Simulation summary

Calculations on BaSi2 (R-3m) with r²SCAN yield a density of states within about 0.2 eV of the Fermi energy of 0.294 states/eV per atom.
With MACE-MPA-0 (machine-learned potential), we obtain for Cu2O (Pn-3m) a longitudinal acoustic velocity (polycrystalline average) of 4.589 km/s, a transverse sound velocity v_t of the polycrystalline aggregate of 1.197 km/s and a Debye temperature from elastic constants of 172.2 K. When it is measured, the longitudinal speed of sound is 4.5 km/s (single crystal) and the Debye temperature is 181 K (from elastic constants).
With PET-MAD-S 1.6 (machine-learned potential), we obtain for β-GaS (P6_3/mmc) (remark: doubtful: it includes the strain energy of another functional's geometry) a ΔE_f of -0.80 eV/atom. Experimentally, it has a formation enthalpy of -1.085 eV/atom (298 K).
With GGA-PBEsol, we obtain for B2 CoAl (Pm-3m) an a of 2.830 Å, a density of 6.296 g/cm^3 and an average distance from each atom to its closest neighbor of 2.451 Å. Experiment gives it a = 2.85 Å (CsCl type) and a density of 6.1 g/cm³.